## tetragonal aluminum nitride (P42/mnm), -2% biaxial strain in the (110) plane
DFT (PBEsol) results
strain-induced change in total energy: 12.38 meV per atom
half-trace of the in-plane stress tensor (compression negative): -9.210 GPa

## cubic ScIrSn (F-43m)
DFT (PBEsol) results
remark: without LO-TO splitting
highest Γ-point phonon frequency: 219 cm^-1

## AlIn2GaS2Se4 (P1)
AM05 results
energy of mixing ΔE_mix (reference states: InGaSSe2 and AlInSSe2, both in space group Cc): 0.514 meV per atom

## tetragonal Y2ZrP3 (I4/mmm)
hybrid DFT (HSE06) results
theoretical bandgap energy: 0.00 eV

## cubic MgRuPtAl (F-43m)
DFT (PBEsol) results
B_0: 179 GPa

## tetragonal MgPd5Al4 (P4/mmm)
PET-OMat-S (machine-learned potential) results
V/N: 14.9 A^3/atom

## KNaHOCl (Pm)
HSE06+BSE results
E_b (lowest direct exciton): 1.265 eV
optical gap (lowest bright exciton): 4.296 eV
n(589 nm) with excitonic effects: 1.699

## theta-dinickel silicide (P63/mmc)
AM05 results
enthalpy of formation: -0.63 eV per atom
measured: Ni2Si (Pnma): formation enthalpy -141 kJ/mol, or -0.486 eV/atom (thermochemical value of Oelsen and Samson-Himmelstjerna)

## trigonal ZrSnTe4 (P3m1)
rVV10 results
remark: without LO-TO splitting
highest Γ-point phonon frequency: 193 cm^-1

## orthorhombic GaAl2SbAs2 (Imm2)
PET-OMAD-S (machine-learned potential) results
remark: without LO-TO splitting
highest Γ-point phonon frequency: 343 cm^-1

## hexagonal Y3IrCu2Al3 (P-62m)
PET-OMat-S (machine-learned potential) results
V/N: 19.4 A^3/atom

## TaNb2Cr2Mo (Cmmm), +1.2% biaxial strain in the (010) plane
DFT (r2SCAN) results
longest center-to-vertex distance in the Ta coordination polyhedron: 3.208 Å
ε_zz (z normal to the (010) plane): -1.261 %

## triclinic In2BAlSb2P2 (P1)
DFT (r2SCAN) results
theoretical lowest direct band-gap energy E_dir: 0.618 eV

## tetragonal Tl2MnCl5Br (I4mm), on the lattice of Cs2MnCl5Br
SCAN+rVV10 results
largest single-site spin moment (m_max): 2.971 μ_B

## tetragonal LaZrAs (P4/nmm)
optB88-vdW results
DOS within ~0.2 eV of E_F: 0.878 states/eV per atom

## monoclinic Ga2S2Te (Cc), +3% uniaxial strain along [100]
PET-MAD-S 1.6 (machine-learned potential) results
remark: without LO-TO splitting
highest Γ-point phonon frequency: 379 cm^-1